At the LDA level, ScPO4 (scandium phosphate) [#82] shows a lowest ω_opt(Γ) (< 0 if imaginary) of 31.62 cm-1.
At the GFN1-xTB (tight binding) level, SnGe3 [P-6m2] (+1% biaxial strain in the (0001) plane) shows an E(ε) − E(0) of 1.965 meV/atom and a mean in-plane stress σ∥ (positive = tensile) of 1.184 GPa.
At the PBEsol level, a two-dimensional (2D) nanosheet of TaVSe2S2 (using the TaSnSe2S2 cell parameters) shows an avg. NN distance rNN of 2.447 Å, an out-of-plane distance between the outermost atoms of 2.861 Å and an average distance from the V site to its 6 nearest neighbors of 2.536 Å.
At the PBE level, ScLiC2 [#129] shows a volume of 10.8 Å^3/atom.
At the PBE level, wurtzite zinc selenide shows a volume of 23.8 Å^3/atom. Experimentally, it has a volume of 22.39 Å³/atom (diffraction).
According to PET-OMat-S (machine-learned potential), Pb2SSe [#156] has a formation energy per atom of -0.48 eV per atom.
At the LDA level, CdZnTe2 [#156] shows a volume of 30.4 Å^3/atom.
According to PBEsol, NaCu4S3 [#123] has a volume of 15.8 Å^3/atom.
At the PBE level, Sn3Ge2SiN8 [#6] (+1.5% [100] uniaxial strain) shows a unit cell dimension a of 8.395 Å, a b lattice parameter of 3.248 Å, a lattice constant c of 8.293 Å, a volumetric mass density of 5.321 g/cm³, an avg. NN distance rNN of 1.898 Å and a minimum distance from N to its nearest neighbors of 1.759 Å.
According to PBE+U, Gd6Ni13Cd4 [Im-3m] has a unit cell dimension a of 9.237 Å.
According to r2SCAN+D3(BJ), NaBiS2 (sodium bismuth sulfide) [#166] (remark: doubtful: it includes the strain energy of another functional's geometry) has a ΔE (vs. P4/mmm phase) of -86.70 meV/atom.
According to PET-OMat-S (machine-learned potential), Hf3W3Al2C4 [P-3m1] has a bulk modulus K of 197 GPa.